Calculated properties

Formula; Symmetry; System; observed; Theory; Remark; Result
PbCaF6; Fm-3m; In dopant on a Pb site, site fraction 1/4; -; WC; -; "computed largest Eg near the Fermi energy 3.349 eV; computed energy gap between occupied and unoccupied states 0.000 eV"
stannite ZnCu2GeS4; -; Co dopant on a Zn site, site fraction 1/4; undoped ZnCu2GeS4 (stannite, I-42m): band gap 2.25 eV (300 K, direct); DD-PBE0; -; "computed largest Eg near the Fermi energy 1.274 eV; computed energy gap between occupied and unoccupied states 1.274 eV; net μ_spin per cell 3 μ_B; max. atomic spin moment ms 2.357 μ_B"
Sn2La2O7; Fd-3m; Hf dopant on a La site, site fraction 1/8; undoped Sn2La2O7 (cubic, Fd-3m): optical gap 3.93 eV (hydrothermal powder, 13 nm crystallites, from absorption edge, UV-vis diffuse reflectance); WC; -; "computed largest Eg near the Fermi energy 2.623 eV; computed energy gap between occupied and unoccupied states 0.000 eV"
SnBaO3; I4/mcm; -; SnBaO3 (perovskite, Pm-3m): band gap 3.1 eV; DFT-HSE06; -; "computed largest Eg near the Fermi energy 2.590 eV; computed energy gap between occupied and unoccupied states 2.590 eV"
ZnCdSeTe; I2_12_12_1; neutral Zn on the Cd site (site 2 of 2), 32-site supercell; -; DFT-HSE06; -; "computed largest Eg near the Fermi energy 1.656 eV; computed energy gap between occupied and unoccupied states 1.656 eV"
GaCsSe2; C2/c; -; -; DFT-HSE06; -; "computed largest Eg near the Fermi energy 3.531 eV; computed energy gap between occupied and unoccupied states 3.531 eV"
Ba2CuTeO6; C2/m; -; -; DFT-PBEsol; -; "computed largest Eg near the Fermi energy 0.587 eV; computed energy gap between occupied and unoccupied states 0.115 eV"
ZnNa2GeO4; Pc; -; -; rMS-RPBEl; -; "computed largest Eg near the Fermi energy 3.192 eV; computed energy gap between occupied and unoccupied states 3.192 eV"
beta-cristobalite SiO2; I-42d; Bi dopant on a Si site, with 25% bismuth; undoped SiO2 (phase not stated): band gap 9.0 eV (indirect); DFT-PBEsol; -; "computed largest Eg near the Fermi energy 3.829 eV; computed energy gap between occupied and unoccupied states 0.395 eV"
Al3GaAs4; I-42m; Si dopant on an Al site (site 1 of 2), site fraction 1/15; undoped Ga0.25Al0.75As (alloy, F-43m): band gap 2.0 eV (300 K, indirect, Schottky barrier photoresponse); BLYP; -; "computed largest Eg near the Fermi energy 1.625 eV; computed energy gap between occupied and unoccupied states 0.000 eV"
diamond cubic Si; Fd-3m; -; band gap 1.12 eV (diamond cubic, 300 K, absorptance spectroscopy with Tauc analysis); DFT-r2SCAN; -; "computed largest Eg near the Fermi energy 0.769 eV; computed energy gap between occupied and unoccupied states 0.769 eV"
ZrPbTl2S4; C2/c; -; -; MN15-L; -; "computed largest Eg near the Fermi energy 1.189 eV; computed energy gap between occupied and unoccupied states 1.189 eV"
CuScSe2; P3m1; Cd dopant on a Cu site, site fraction 1/9; -; DFT-HSE06; -; "computed largest Eg near the Fermi energy 1.666 eV; computed energy gap between occupied and unoccupied states 0.000 eV"
β-TaNO; P2_1/c; Sb dopant on a N site, site fraction 1/16; undoped TaNO (P21/c): band gap 2.5 eV; DFT-HSE06; -; "computed largest Eg near the Fermi energy 1.454 eV; computed energy gap between occupied and unoccupied states 1.454 eV"
BiFeAl2O6; R3; -; -; DFT-HSE06; not the ground state; "computed largest Eg near the Fermi energy 2.722 eV; computed energy gap between occupied and unoccupied states 2.722 eV; max. atomic spin moment ms 4.162 μ_B"
ZrAgYS4; Imma; As dopant on a S site (next to 1 Ag, 2 Y and 1 Zr), site fraction 1/16; -; DFT-r2SCAN; -; "computed largest Eg near the Fermi energy 0.457 eV; computed energy gap between occupied and unoccupied states 0.000 eV"
OsNaKCl6; P312; -; -; DFT-HSE06; doubtful: the cells may differ in a second way, such as a distortion that only some of them made, so their differences needn't come from the stated change; computed largest Eg near the Fermi energy 1.280 eV
Ge4SSe3; Pm; -; GeS0.25Se0.75 (alloy, Pnma): band gap 1.27 eV (nanostructure, diffuse reflectance); DFT-HSE06; -; "computed largest Eg near the Fermi energy 1.464 eV; computed energy gap between occupied and unoccupied states 1.464 eV"
MgZrN2; Pnma; Cu substituting for Mg, 1 in 8; -; DFT-PBEsol; -; "computed largest Eg near the Fermi energy 0.812 eV; computed energy gap between occupied and unoccupied states 0.268 eV"
Sn2HfS3Se3; -; neutral Sn on the Se site (next to 2 Hf and 1 Sn) in a sheet, 27-site supercell; -; DFT-HSE06; -; "computed largest Eg near the Fermi energy 0.948 eV; computed energy gap between occupied and unoccupied states 0.245 eV"
NiNa4TeO6; P-1; neutral Ni monovacancy, 48-site supercell; -; DFT-r2SCAN; -; "computed largest Eg near the Fermi energy 0.990 eV; computed energy gap between occupied and unoccupied states 0.221 eV"
CdPb3Te4; Cmmm; Ag dopant on a Pb site (site 2 of 2), site fraction 1/12; -; DFT-HSE06; -; "computed largest Eg near the Fermi energy 0.330 eV; computed energy gap between occupied and unoccupied states 0.000 eV"
Cs5HF4; I4/m; neutral Cs self-interstitial, 30-site supercell; -; DFT-PBEsol; -; "computed largest Eg near the Fermi energy 2.745 eV; computed energy gap between occupied and unoccupied states 0.206 eV"
monazite-type VLaO4; -; In dopant on a vanadium site, site fraction 1/4; undoped VLaO4 (monoclinic monazite, P21/c): band gap 3.5 eV (powder); DFT-PBEsol; doubtful; computed largest Eg near the Fermi energy 2.412 eV
Ba2SiSe4; P2_1/m; -; -; DFT-PBEsol; -; "computed largest Eg near the Fermi energy 2.178 eV; computed energy gap between occupied and unoccupied states 2.178 eV"
SnCsSb; P6_3mc; -; -; PBE0; -; "computed largest Eg near the Fermi energy 1.010 eV; computed energy gap between occupied and unoccupied states 1.010 eV"
Ta2O5; Pmmn; Sb dopant on a Ta site, with 12.5% antimony; undoped Ta2O5 (phase not stated): band gap 4.2 eV (300 K); DFT-HSE06; -; "computed largest Eg near the Fermi energy 3.800 eV; computed energy gap between occupied and unoccupied states 3.800 eV"
CdBa2H6; I4/mmm; -; -; DFT-HSE06; -; "computed largest Eg near the Fermi energy 2.210 eV; computed energy gap between occupied and unoccupied states 2.210 eV"
Nb2BaO6; Pbam; -; Nb2BaO6 (C2221): band gap 3.84 eV (powder, diffuse reflectance); DFT-r2SCAN; -; "computed largest Eg near the Fermi energy 3.080 eV; computed energy gap between occupied and unoccupied states 3.080 eV"
AlGaSc2N4; Pm; Zn dopant on a Ga site, site fraction 1/4; -; DFT-HSE06; -; "computed largest Eg near the Fermi energy 2.068 eV; computed energy gap between occupied and unoccupied states 1.505 eV; net μ_spin per cell 1 μ_B; max. atomic spin moment ms 0.578 μ_B"
ScAs3S6; P21/m; Sn substituting for As (site 1 of 3), 1 in 12; -; HSE06+D3(BJ); doubtful: the cells may differ in a second way, such as a distortion that only some of them made, so their differences needn't come from the stated change; computed largest Eg near the Fermi energy 1.061 eV
Hf4TiS10; P-3m1; Sb substituting for Ti, 1 in 4; -; rVV10; doubtful: the moment doesn't fit the electron count, so bands are partly filled on this k-mesh; "computed largest Eg near the Fermi energy 0.300 eV; computed energy gap between occupied and unoccupied states 0.000 eV"